Simulation summary

[PBE+D3] CuInO₂ (copper indium oxide) (#99): average DOS within approximately ±0.2 eV of the Fermi level = 0.301 states/eV per atom
[PBE] InGa₃N₂AsP (#8): cell parameter a = 11.97 Å, b-axis lattice constant = 3.705 Å, cell length c = 6.415 Å, theoretical density = 5.423 g/cm3, mean nearest-neighbour (NN) spacing = 2.121 Å, lattice parameter β (conventional cell) = 99.79 °
[WC] CuF (copper(I) fluoride) (#194) (remark: doubtful): average DOS within approximately ±0.2 eV of the Fermi level = 0.476 states/eV per atom
[PBEsol] Li₂TaNbO₆ (#148): calculated lowest direct bandgap = 3.025 eV
[PBE] CaLa₂TiO₆ (#148): theoretical density = 5.496 g/cm3, mean nearest-neighbour (NN) spacing = 2.095 Å, cell parameter a = 5.900 Å, cell length c = 13.88 Å, mean bond length between the Ca site and its 6 nearest neighbours = 2.309 Å
[PBE+D3(BJ)] AsSbSe₂Te (#10): atomic volume = 25.8 A^3/atom
[PET-OMat-S (machine-learned potential)] ordered Sc₀.₅In₀.₅N (#166), +2% (112̄0) biaxial strain: atomic volume = 12.6 A^3/atom
[PBEsol] Ni3Pb2S2 (R-3m), +2% biaxial strain in the (0001) plane: elastic strain energy = 4.408 meV per atom, average in-plane stress (tensile positive) = 2.105 GPa
[PET-OMAD-S (machine-learned potential)] anti-NiAs-type niobium nitride, -3% (101̄0) biaxial strain: elastic strain energy = 33.62 meV per atom, average in-plane stress (tensile positive) = -17.62 GPa
[rev-vdW-DF2] CrPI (#187): atomic volume = 24.1 A^3/atom
[SevenNet-0 (machine-learned potential)] ordered AlP₀.₅As₀.₅ (#115): elastic stiffness constant C44 = 44.62 GPa, ν_H = 0.310, empirical Vickers hardness estimate = 5.428 GPa, aggregate compressional wave velocity V_P = 6.597 km/s, transverse sound velocity v_t of the polycrystalline aggregate = 3.461 km/s, elastic-constant Debye temperature T_D = 410.6 K
[GW (G0W0@PBE)] InAlO₃ (#194), +1.5% (0001) biaxial strain: calculated bandgap energy = 3.88 eV
[PET-OMat-S (machine-learned potential)] rock-salt LaTe (Fm-3m), +0.75% biaxial strain in the (110) plane: elastic strain energy = 0.917 meV per atom, average in-plane stress (tensile positive) = 0.565 GPa
[CHGNet 0.3.0 (machine-learned potential)] Bi₂TlAlO₆ (#123) (remark: without LO-TO splitting): highest optical phonon frequency at Γ = 854 cm^-1
[PBEsol] ordered Ga₀.₈Al₀.₂As (#44), -2.25% [100] uniaxial strain: cell parameter a = 3.938 Å, b-axis lattice constant = 20.13 Å, cell length c = 5.740 Å, theoretical density = 4.967 g/cm3, mean nearest-neighbour (NN) spacing = 2.447 Å, shortest bond length from Ga to its first coordination sphere = 2.447 Å
[r2SCAN] spinel Sc₂MnSe₄, -3% [001] uniaxial strain: maximum site-projected spin moment = 4.336 μB [observed: unstrained Sc2MnSe4 (Fd-3m): ordered moment = 3.57 μB (for Mn, 1.25 K, neutron powder diffraction)]
[PBEsol] CdYPd (#189): elastic stiffness constant C33 = 96.68 GPa, elastic stiffness constant C44 = 35.09 GPa, ν_H = 0.380, aggregate compressional wave velocity V_P = 3.929 km/s, transverse sound velocity v_t of the polycrystalline aggregate = 1.728 km/s, elastic-constant Debye temperature T_D = 210.8 K
[PBEsol] BiSbO₄ (bismuth antimonate) (#65), -0.8% (001) biaxial strain: hole eff. mass (directional harmonic avg.) = 0.669 m₀, elastic strain energy = 1.641 meV per atom, average in-plane stress (tensile positive) = -2.124 GPa
[PBE] HfZr₂O₆ (#164): atomic volume = 11.1 A^3/atom
[PW91] La₂FeZrS₆ (#225) (remark: doubtful: it includes the strain energy of another functional's geometry): ΔE_f = -1.44 eV atom⁻¹
[AM05] B2 MgAu (Pm-3m), at 5 GPa: average DOS within approximately ±0.2 eV of the Fermi level = 0.267 states/eV per atom, average Fermi velocity = 13.84 10⁵ m/s
[LDA] ScGaO3 (P63/mmc), -1.2% biaxial strain in the (11-20) plane: atomic volume = 10.6 A^3/atom
[PBE] Ru₂Co₄InAl (#166), in the Fe₂Co₄InAl lattice: mean nearest-neighbour (NN) spacing = 2.454 Å, mean bond length between the Ru site and its 14 nearest neighbours = 2.698 Å
[rev-vdW-DF2] GaB₇N₄As₄ (#25): atomic volume = 13.6 A^3/atom
[PBEsol] In₂NP (#156), -0.8% [11̄00] uniaxial strain: atomic volume = 20.1 A^3/atom
[PBE] Ta2AsP (Imm2): cell parameter a = 3.380 Å, b-axis lattice constant = 3.421 Å, cell length c = 11.60 Å, theoretical density = 11.58 g/cm3, mean nearest-neighbour (NN) spacing = 2.561 Å, shortest bond length from As to its first coordination sphere = 2.613 Å
[r2SCAN] BaSr2Sn3O6 (C2), -2.4% biaxial strain in the (001) plane: elastic strain energy = 8.332 meV per atom, average in-plane stress (tensile positive) = -3.363 GPa
[rev-vdW-DF2] NbPI (P-6m2), at 0.5 GPa: calculated bandgap energy = 0.00 eV
[PET-MAD-S 1.6 (machine-learned potential)] ScIn₂AlN₄ (#156), in the ScIn₂GaN₄ lattice (remark: without LO-TO splitting): highest optical phonon frequency at Γ = 728 cm^-1
[PBEsol] Sb₄P₃I₃ (#6), 1 GPa: longest Sb bond length in the first coordination shell = 3.298 Å, ΔV/V_0 = -4.102 %
[PET-OMat-S+D3(BJ) (machine-learned potential)] ordered W₀.₅Mo₀.₅S₂ (#187), -2% (0001) biaxial strain: atomic volume = 17.0 A^3/atom
[PBEsol] W2MoSi6 (C222), +2.4% biaxial strain in the (100) plane: cell parameter a = 4.524 Å, b-axis lattice constant = 8.124 Å, cell length c = 6.752 Å, theoretical density = 8.461 g/cm3, mean nearest-neighbour (NN) spacing = 2.599 Å, shortest bond length from Si to its first coordination sphere = 2.593 Å